Computed values

yttrium indium oxide in R3c, Ce_In, 12.5% Ce; PBE; net spin moment of the cell 1 μB; largest spin moment on one atom 1.034 μB
La4As3N in Pm-3m; PBE (remark: doubtful: the cell and its end members may not have kept one structure); energy of mixing from LaN and LaAs in the Fm-3m structure 237.9 meV/atom
hexagonal gallium(III) nitride, (10-10)-oriented surface, 8.3 Å film; revPBE+D3(BJ); electron affinity 3.6 eV; vs lab value: electron affinity 4.06 eV ((10-10) face, scanning tunnelling spectroscopy in vacuum)
cuprite (dicopper oxide), v_O⁰, 24-atom cell, O-rich; vdW-DF-cx (remark: doubtful: it includes the strain energy of another functional's geometry); formation energy 2.0 eV
CdZnSSe in P3m1, Ga_Zn, 1 in 9; r²SCAN (remark: doubtful: the moment doesn't fit the electron count, so bands are partly filled on this k-mesh); net spin moment of the cell 0.750 μB; largest spin moment on one atom 0.175 μB
w-aluminum nitride, (10-10)-oriented surface, 5.4 Å film; HSE06@PBE; ionization energy 6.6 eV; vs lab value: AlN (P63mc): ionisation energy 9.5 eV (air-exposed epitaxial film, unchanged after sputter and anneal, synchrotron ARUPS)
Ge3Si3N8 in C2, O_N (site 1 of 4), 6.25% O; PBE; largest spin moment on one atom 0.215 μB
WMo2Se6 in Cm, sheet, 1 layer; PBE+D3(BJ); calculated band gap 1.6 eV
WMoO6 in P4cc, N_O (next to 1 W), 1 in 24; PBE0; calculated widest gap near the Fermi level 1.220 eV; calculated gap between filled and empty levels 0.000 eV; net spin moment of the cell 1 μB; largest spin moment on one atom 0.644 μB
RuCuAl in F-43m, (110)-oriented surface, 9.9 Å film; r²SCAN; work function 3.8 eV
BiSi2NbO8 in I-4m2; SevenNet-0 (machine-learned potential); shear modulus (Hill average) 53.72 GPa; Young's modulus (Hill average) 146.8 GPa; elastic constant C11 305.2 GPa; elastic constant C12 72.12 GPa; elastic constant C13 139.1 GPa; elastic constant C33 370.6 GPa
IrRh2Al3 in C2/m, Cd substituting for Al (next to 2 Ir and 6 Rh), 1 in 12; TPSS (remark: doubtful: it includes the strain energy of another functional's geometry); substitution energy 2.1 eV
B12Ge2C in Cm; PBEsol (remark: doubtful: the cell and its end members may not have kept one structure); energy of mixing from B4C and B4Ge in the Cm structure 10.02 meV/atom
SnSSe in Pmn21; PBE+D3(BJ); volume 24 Å³ per atom
In2Ga2S3Se in P3m1, Hg substituting for In (next to 1 In and 3 Se), under +1.5% of biaxial strain in the (0001) plane, 1 in 8; PBE+D3(BJ); lattice constant a 3.821 Å; lattice constant c 15.78 Å; mean distance from the doped site to its 4 nearest neighbours 2.713 Å; change in volume per atom -0.930 %
chalcopyrite zinc germanium arsenide in I-42d, (110)-oriented surface, 7.9 Å film; PBE0@PBE; electron affinity 4.0 eV; vs lab value: ZnGeAs2 (chalcopyrite, I-42d): electron affinity 4.2 eV